Stillinger-Weber (force field) run on wurtzite CdTe [#186] finished: lowest optical phonon at the zone centre (negative if imaginary) = 53.46 cm⁻¹
GGA-PBEsol run on Mo7CrN8 [#156], ε_biax = +3.6% in the (0001) plane (remark: doubtful: the average over energy may be far from the value at the Fermi level itself, and can even change the other way) finished: density of states within about 0.4 eV of the Fermi level = 0.422 states/eV per atom
HSE run on ZrO2 [Pca21], +1% biaxial strain in the (100) plane finished: calculated band gap = 5.5 eV [experimental value: unstrained ZrO2 (P21/c): band gap 5.5 eV]
GW (G₀W₀@PBE) run on HfZr3O8 [#65] finished: calculated smallest direct gap = 4.823 eV
MACE-MPA-0 (machine-learned potential) run on Mg2ZrO4 [Fd-3m] finished: bulk modulus = 131 GPa
revPBE run on tetragonal BaTiO3 [#99], ε_biax = +3% in the (100) plane (remark: doubtful) finished: hole mass (harmonic mean over directions) = 1.241 m_e
HSE06@PBE run on Sr2HfZrN4 [C2/m], +4.5% uniaxial strain along [100], other dimensions held finished: calculated band gap = 1.2 eV
LDA run on wurtzite CuI finished: volume = 26 Å³/atom [experimental value: volume 28.51 Å³/atom (diffraction)]
HSE06+D3(BJ) run on AlB2N3 [#36], [010]–[001] shear strain: +1.2% finished: calculated band gap = 5.5 eV
GGA-PBE run on LiBeBi [#129] finished: hole mass (harmonic mean over directions) = 0.157 m_e
MACE-MPA-0 (machine-learned potential) run on HfMnB [P-62m] finished: formation energy = -0.6 eV/atom
GW (G₀W₀@PBE) run on NaCl-type NaBr, ε_biax = +1.5% in the (111) plane finished: calculated band gap = 6.4 eV [experimental value: unstrained NaBr (Fm-3m): band gap 7.1 eV]
GGA-PBE run on GeSi2N4 [#74], ε_biax = -1.6% in the (001) plane finished: volume = 9 Å³/atom
LDA run on Ba2ZrTiO6 [Fm-3m] finished: volume = 13 Å³/atom
RPBE run on Ti4Ir5Ni [#123] finished: spin polarisation near the Fermi level = -6.33 %
rev-vdW-DF2 run on CsBiF4 [#166], external pressure of 6 GPa finished: electron effective mass = 1.26 m_e